Within GGA-PBEsol, delta-HfN (+2.4% biaxial strain in the (111) plane) is found to have a volume of 11.7 Å³ per atom. In the lab, unstrained HfN (Fm-3m) shows a volume of 11.53 Å³/atom (diffraction).

HfVN2 (P-6m2, no. 187) was studied in PET-OMAD-S (machine-learned potential), where its formation energy from the elements equals -1.49 eV atom⁻¹.

Within rev-vdW-DF2, Sn2AsBr (Pmn21, no. 31) (+2% biaxial strain in the (010) plane) is found to have a hole effective mass m_h* harmonically averaged over directions of 0.388 m_e, a strain-induced change in total energy of 3.473 meV atom⁻¹ and an average in-plane stress (tensile positive) of 0.946 GPa.

TaNb2SbO10 (Pm, no. 6) was studied in MACE-MPA-0 (machine-learned potential), where its lowest optical-branch frequency at the BZ center (negative for an imaginary mode) equals 37.93 cm-1.

Within EAM (force field), cubic Laves phase MgCu2 is found to have a lowest optical-branch frequency at the BZ center (negative for an imaginary mode) of 81.47 cm-1.

hcp Li (P63/mmc) (+1.2% biaxial strain in the (11-20) plane) was studied in optB88-vdW (remark: without LO-TO splitting), where its top zone-centre optical mode equals 308 cm-1.

Within PET-MAD-S 1.6 (machine-learned potential), TiNbCN (P3m1, no. 156) is found to have a formation energy from the elements of -0.91 eV atom⁻¹.

Within MACE-MPA-0+D3(BJ) (machine-learned potential), ordered AlTe0.5Se0.5 (R3m, no. 160) is found to have a formation energy from the elements of -0.45 eV atom⁻¹.

ordered AlSe0.75S0.25 (P3m1, no. 156) (+1.5% biaxial strain in the (0001) plane) was studied in revPBE+D3(BJ), where its theoretical band gap equals 1.05 eV.

ordered Hf0.4Zr0.6N (I4/mmm, no. 139) was studied in MACE-MPA-0 (machine-learned potential), where its volume equals 12.0 Å³ per atom.

Within PET-OMat-S (machine-learned potential), Os (P63/mmc, no. 194) (remark: without LO-TO splitting) is found to have a top zone-centre optical mode of 206 cm-1.

kieserite-type MgH2SeO5 (-1.5% uniaxial strain along [010]) was studied in GGA-PBE, where its lattice parameter a equals 7.036 Å, its b lattice parameter equals 8.177 Å, its unit-cell edge length c equals 7.780 Å, its density equals 3.056 g/cm3, its avg. NN distance r_NN equals 1.487 Å and its smallest first-neighbour distance of selenium equals 1.657 Å.